Calculated properties

Calculations on PbB2Se4 (space group I422) with DFT (PBEsol) yield an average volume per atom of 21.5 A^3/atom. With HSE06+D3, we obtain for PbTiO3 (space group P21/m) an average volume per atom of 13.7 A^3/atom. Experiment gives PbTiO3 (P4mm) a volume of 12.63 Å³/atom (diffraction).